First-principles data

La10OSe14 (I4_1/acd); HSEsol; unit-cell edge length a 15.795 Å; c 20.862 Å; vs lab value: a = 15.888, c = 21.014 Å (153 K, diffraction)
CsMnBr3 (P6_3/mmc); r²SCAN0; unit-cell edge length a 7.688 Å; c 6.518 Å; vs lab value: a = 7.618 Å (CsNiCl3 type)
rock-salt YN (Fm-3m); BLYP; unit-cell edge length a 4.955 Å; vs lab value: a = 4.877 Å (NaCl type, 296 K)
zinc blende BP (F-43m); r²SCAN+D3; unit-cell edge length a 4.518 Å; vs lab value: a = 4.538 Å